First-principles data

As measured, SiC (cubic, F-43m) at ambient pressure has a smallest direct gap of 6.0 eV (300 K).
Task: estimate the HSE06+D3(BJ) result for 2H-SiC [P6₃mc] (at 6 GPa).
Answer: calculated smallest direct gap 5.142 eV

In the lab, SrCl2 (Fm-3m) shows a band gap of 7.5 eV (Cl K and L2).
Task: estimate the vdW-DF-C09 result for fluorite-type SrCl₂.
Answer: calculated band gap 5.40 eV

Measurements on LiCl (Fm-3m) find a Poisson's ratio of 0.244 (single crystal, 300 K), a longitudinal speed of sound of 5.26 km/s (298 K), a transverse speed of sound of 3.108 km/s (rock salt, 300 K, Hill average of single-crystal constants, ultrasonic pulse) and a Debye temperature of 422 K (calorimetric, low-temperature limit).
Task: estimate the GGA-PBE result for B1 LiCl.
Answer: Poisson's ratio (Hill average) 0.236, longitudinal speed of sound in a polycrystal 5.352 km/s, transverse speed of sound in a polycrystal 3.146 km/s and elastic Debye temperature 403.2 K

In the lab, V3Si (Pm-3n) shows a volume of 13.15 Å³/atom (diffraction).
Task: estimate the PET-OMAD-S (machine-learned potential) result for A15 V₃Si [Pm3̄n].
Answer: volume 12.5 Å³ per atom

Experiment gives K2NaRhF6 (Fm-3m) a volume of 14.62 Å³/atom (diffraction).
Task: estimate the r²SCAN result for K2NaRhF6 [Fm-3m].
Answer: volume 14.4 Å³ per atom

In experiments on unstrained Mo (bcc, Im-3m), the electron–phonon coupling constant is 0.41.
Task: estimate the r²SCAN result for Mo [Im-3m] (+4.5% shear strain between [110] and [001]).
Answer: electron-phonon coupling constant λ 0.425 and electrons' mean free path at 300 K 13.08 nm

Experiment gives TiC (Fm-3m) at ambient pressure a bulk modulus of 240 GPa.
Q: What does GGA-PBEsol give for B1 TiC (at 12 GPa)?
A: The bulk modulus is 316 GPa.

Task: estimate the r²SCAN result for AlNbC₂ [R3̄m].
Answer: energy of formation -0.18 eV per atom

Task: estimate the LDA result for AlCo₂Ag [P4/mmm].
Answer: net moment 0.46 μB per atom

Q: What does SCAN give for TaTiC₂ [P4/mmm] (remark: doubtful: it includes the strain energy of another functional's geometry)?
A: The energy of mixing from TaC and TiC in the Fm-3m structure is -75.97 meV/atom.

Task: estimate the HSE06@PBE result for Tl₂CdCl₄ [I4/mmm] (on the lattice of Cs2CdCl4).
Answer: calculated band gap 4.16 eV

Q: What does r²SCAN give for Rb4Cl3F [Pm-3m] (remark: doubtful: it includes the strain energy of another functional's geometry)?
A: The energy of formation is -2.31 eV per atom.

Task: estimate the r²SCAN result for zinc-blende SnC.
Answer: mean electron mass 0.08 electron masses

As measured, InP (F-43m) at ambient pressure has a volume of 25.27 Å³/atom (diffraction).
Task: estimate the MACE-MPA-0+D3(BJ) (machine-learned potential) result for ZB InP (at 1 GPa).
Answer: volume 25.6 Å³ per atom

Q: What does MS2 give for TiSiC2 [P3m1] (+1.5% uniaxial strain along [11-20]) (remark: doubtful: the k-points may have missed a band edge, or a crossing of bands)?
A: The calculated band gap is 1.26 eV.

Task: estimate the r²SCAN result for Sc2Ge [P63/mmc].
Answer: volume 19.5 Å³ per atom

In experiments on RuO2 (P42/mnm), the resistivity is 50 μΩ cm (approximate value) and the resistivity is 36 μΩ cm (along c, 295 K, AC four-probe).
Task: estimate the r²SCAN result for rutile RuO₂.
Answer: resistivity from phonons at 300 K (in the basal plane) 30.89 μΩ cm, resistivity from phonons at 300 K (along c) 36.62 μΩ cm, electron-phonon coupling constant λ 0.651 and electrons' mean free path at 300 K 5.534 nm

Q: What does MACE-MPA-0 (machine-learned potential) give for AgScS₂ [R3̄m]?
A: The elastic constant C11 is 119.8 GPa, the elastic constant C12 is 51.84 GPa, the elastic constant C13 is 50.32 GPa, the elastic constant C33 is 74.64 GPa and the elastic constant C44 is -9.15 GPa.

Q: What does GGA-PBEsol give for Al₂SbP [P4̄m2]?
A: The volume is 24.6 Å³ per atom.

Task: estimate the LDA result for TaC₂ [P6/mmm] (on the lattice of TaB2).
Answer: density of states within about 0.2 eV of the Fermi level 0.480 states/eV per atom, mean Fermi velocity 7.901 10⁵ m/s, Drude plasma energy (mean over directions) 10.16 eV, Drude plasma energy (in the basal plane) 10.35 eV, Drude plasma energy (along c) 9.783 eV and resistivity times mean free path, ρλ (mean over directions) 4.324 10⁻¹⁶ Ω m²

In experiments on unstrained KTaO3 (cubic perovskite, Pm-3m), the band gap is 3.57 eV (electroreflectance).
Q: What does GGA-PBE give for perovskite KTaO₃ (-2.4% biaxial strain in the (001) plane)?
A: The calculated band gap is 2.16 eV.

Q: What does r²SCAN give for ZrMoC2 [P-6m2]?
A: The density of states within about 0.2 eV of the Fermi level is 0.149 states/eV per atom, the Drude plasma energy (mean over directions) is 3.068 eV, the Drude plasma energy (in the basal plane) is 2.606 eV, the Drude plasma energy (along c) is 3.828 eV, the resistivity times mean free path, ρλ (mean over directions) is 29.23 10⁻¹⁶ Ω m² and the resistivity times mean free path, ρλ (in the basal plane) is 40.70 10⁻¹⁶ Ω m².

Q: What does GGA-PBEsol give for NiAs-type IrSn?
A: The resistivity at 300 K is 9.6 μΩ cm.

When Cs2AgBiBr6 (Fm-3m) is measured, the smallest direct gap is 2.5 eV (film, optical absorption).
Q: What does GGA-PBE give for cubic Cs₂AgBiBr₆?
A: The calculated smallest direct gap is 2.303 eV.